Simulation summary

Crystal	Space group	System	Theory	Remark	Highest-frequency Γ mode without LO–TO splitting [cm-1]	measured
SrSn₄Se₅	Immm	-	PET-MAD-S 1.6 (machine-learned potential)	without LO-TO splitting	179	-
Ga₃AlN₄	I4̄2m	(001) biaxial strain, ε = +2.4%	PBEsol	without LO-TO splitting	679	-
zinc-blende AlP	F-43m	+3.6% uniaxial strain along [111]	r2SCAN+D3(BJ)-ATM	without LO-TO splitting	437	unstrained AlP (zincblende, F-43m): zone-centre TO phonon = 54.5 meV
Cd₂HgZnSe₃S	Pmm2	biaxially strained by +2.4% in the (001) plane, cell otherwise fixed	PBEsol	without LO-TO splitting	249	-
B₃N₂P	C222	P = 3 GPa	PBEsol	without LO-TO splitting	1099	-
Pd₂CuSn	I4/mmm	(010) biaxial strain, ε = -3%	PBEsol	without LO-TO splitting	208	-
Mg₂BeZn₃Te₆	P3m1	-	PET-OMat-S (machine-learned potential)	without LO-TO splitting	448	-
In₃AlPAs₃	Pmm2	P = 2 GPa	HSE06	without LO-TO splitting	398	-
rock-salt SrO	-	sheared by +1.2% between the [001] and [110] axes	sX-LDA	without LO-TO splitting	241	unstrained SrO (Fm-3m): highest zone-centre phonon = 224.2 cm⁻¹ (TO mode)
CuSn₄	Ccce	under uniaxial strain of -1% in the [010] direction	PBEsol	without LO-TO splitting	161	-
Co₂GeS₄	I4̄2m	with the lattice vectors of Mn₂GeS₄	PET-OMat-S (machine-learned potential)	doubtful: it relaxed to a cell whose proportions differ from the given one's by over 8%; without LO-TO splitting	318	-
CdZn6S7	R3m	-	PBE0	without LO-TO splitting	348	-
KRb₃Pd₂H₄	Amm2	under uniaxial strain of -2.4% in the [010] direction	MACE-MPA-0 (machine-learned potential)	without LO-TO splitting	1684	-
W₂Pt₃	I4/mmm	with the lattice vectors of Cr₂Pt₃	PBEsol	without LO-TO splitting	248	-
MoP₂	C2/m	-	PBEsol	without LO-TO splitting	476	-
CaRh₂ZnSi	I4mm	P = 5 GPa	PBEsol	without LO-TO splitting	406	-